Simulation summary

According to r2SCAN+rVV10, LiS₂Sb (P4₁2₁2, no. 92) has a formation energy of -0.78 eV per atom.
At the r2SCAN+U level, Li2MnBr4 (Cmmm) shows a formation energy of -1.54 eV per atom.
At the r2SCAN meta-GGA level, BeO₄Rb₂Ti (F-43m, no. 216) shows a formation energy of -2.66 eV per atom.
According to r2SCAN meta-GGA, BiCu₂In₆Tl (P4mm, no. 99) has a formation energy of -0.02 eV per atom.
According to r2SCAN meta-GGA, IrMgSn₄ (P4/nbm, no. 125) has a formation energy of -0.15 eV per atom.
According to r2SCAN meta-GGA, F₂₄Lu₈O₁₂Os₃ (P-4m2, no. 115) has a formation energy of -3.24 eV per atom.
At the r2SCAN meta-GGA level, Au₂BaGa₂ (I4/mmm, no. 139) shows a formation energy of -0.61 eV per atom.
According to r2SCAN+rVV10, sodium orthotitanate (Cmcm, no. 63) has a formation energy of -2.29 eV per atom.
According to r2SCAN meta-GGA, ScSe₂Y (P-3m1, no. 164) has a formation energy of -1.87 eV per atom.
At the r2SCAN+rVV10 level, Ca₃Ga₂Ge (Cmcm, no. 63) shows a formation energy of -0.64 eV per atom.
At the DFT (PBEsol) level, BaPbTl (P3m1, no. 156) shows a formation energy of -0.45 eV per atom.
According to r2SCAN meta-GGA, tantalum dioxide (I4₁/amd, no. 141) has a formation energy of -2.78 eV per atom.
According to HSE06 hybrid DFT, NiAs-type magnesium selenide has a formation energy of -1.39 eV per atom. In the lab, MgSe (Fm-3m) shows a formation enthalpy of -293 kJ/mol (powder, tabulated experimental enthalpy).
According to r2SCAN meta-GGA, InNaSe₂ (I-42d, no. 122) has a formation energy of -1.00 eV per atom.
At the r2SCAN+rVV10 level, ZrTe (P63/mmc) shows a formation energy of -1.02 eV per atom.
At the r2SCAN meta-GGA level, BaHSi (Cmcm, no. 63) shows a formation energy of -0.46 eV per atom.
According to HSE06 hybrid DFT, BiLuO₆Ra₂ (Fm-3m, no. 225) has a formation energy of -2.39 eV per atom.
According to r2SCAN meta-GGA, tungsten oxytribromide (Immm, no. 71) has a formation energy of -1.09 eV per atom. When WOBr3 (phase not stated) is measured, the formation enthalpy is -527 kJ/mol (single crystal).
According to r2SCAN meta-GGA, Ac₂O₉Zr₃ (P2/c, no. 13) has a formation energy of -3.73 eV per atom.
At the r2SCAN+rVV10 level, calcium metaborate (Pbcn, no. 60) shows a formation energy of -2.95 eV per atom. When it is measured, the formation enthalpy is -2027.1 kJ/mol (298 K).
According to rev-vdW-DF2, CuKO (Cmcm, no. 63) has a formation energy of -1.06 eV per atom.
According to r2SCAN+rVV10, GeP₂Se₆Sn (P1, no. 1) has a formation energy of -0.23 eV per atom.
At the r2SCAN meta-GGA level, NaBH4 (P42/nmc) shows a formation energy of -0.38 eV per atom. As measured, NaBH4 (cubic, Fm-3m) has a formation enthalpy of -183.3 kJ/mol (298 K).
At the r2SCAN meta-GGA level, Ag₂I₄Pb (I422, no. 97) shows a formation energy of -0.41 eV per atom.
At the r2SCAN+rVV10 level, AlB₂Sc₂ (P6₃/mmc, no. 194) shows a formation energy of -0.64 eV per atom.
At the r2SCAN meta-GGA level, Ca₄GeO₆ (R-3c, no. 167) shows a formation energy of -2.87 eV per atom.
According to r2SCAN meta-GGA, H₂Na₂O (R3m, no. 160) has a formation energy of -0.90 eV per atom.
At the r2SCAN meta-GGA level, γ-H₃NiZr shows a formation energy of -0.48 eV per atom.
At the r2SCAN meta-GGA level, B2 AuMg shows a formation energy of -0.61 eV per atom.
At the HSE06 hybrid DFT level, CdGeO3 (C2/c) shows a formation energy of -1.51 eV per atom.
At the rev-vdW-DF2 level, AlGa₃Se₄ (P3m1, no. 156) shows a formation energy of -0.61 eV per atom.
At the r2SCAN meta-GGA level, Ag₆K₂S₇ (P3, no. 143) shows a formation energy of -0.33 eV per atom.